With r2SCAN, we obtain for YRh(BO3)2 (R32) a shear modulus of 74 GPa and a Young's modulus of 194 GPa. Calculations on hafnium titanate (P2_1/c, no. 14) with r2SCAN yield a shear modulus of 113 GPa and a Young's modulus of 291 GPa. Calculations on Ta3Te2 (I4/mmm, no. 139) with r2SCAN+rVV10 yield a shear modulus of 33 GPa and a Young's modulus of 86 GPa. With PBEsol, we obtain for Mo3Re4Al (Im-3m) a shear modulus of 132 GPa and a Young's modulus of 347 GPa. With r2SCAN, we obtain for HgMg2BiNa7TeO12 (C2, no. 5) a shear modulus of 52 GPa and a Young's modulus of 130 GPa. With r2SCAN, we obtain for C11b niobium disilicide a shear modulus of 141 GPa and a Young's modulus of 335 GPa. In the lab, NbSi2 (P6222) shows a shear modulus of 153.2 GPa (single crystal, resonant ultrasound spectroscopy) and a Young's modulus of 362.8 GPa (single crystal, resonant ultrasound spectroscopy). With r2SCAN, we obtain for Ru3RhSb9Te3 (R3) a shear modulus of 64 GPa and a Young's modulus of 158 GPa. With r2SCAN+U, we obtain for RbCrTiV2O8 (Cm) a shear modulus of 66 GPa and a Young's modulus of 173 GPa. Calculations on LiMgAsS4 (I-4) with r2SCAN yield a shear modulus of 11 GPa and a Young's modulus of 29 GPa. Calculations on Al4ZnTi2Mg (Pmmm, no. 47) with r2SCAN yield a shear modulus of 79.8 GPa and a Young's modulus of 190 GPa. Calculations on Tc2AcLaO10 (P-4m2, no. 115) with r2SCAN yield a shear modulus of 10 GPa and a Young's modulus of 26 GPa. With r2SCAN, we obtain for scandium tellurate (P4_2/mnm, no. 136) a shear modulus of 96 GPa and a Young's modulus of 247 GPa. With r2SCAN, we obtain for BiSbTe2Se (R3m, no. 160) a shear modulus of 14 GPa and a Young's modulus of 34 GPa. Calculations on TbScSe2 (R-3m) with r2SCAN yield a shear modulus of 39 GPa and a Young's modulus of 101 GPa. With r2SCAN, we obtain for MoB-type tungsten monoboride a shear modulus of 221 GPa and a Young's modulus of 551 GPa. Experiment gives WB (β, orthorhombic Bf CrB-type, Cmcm) a Young's modulus of 608 GPa. With PBEsol, we obtain for Hf3ScC4 (Pm-3m, no. 221) a shear modulus of 162 GPa and a Young's modulus of 393 GPa.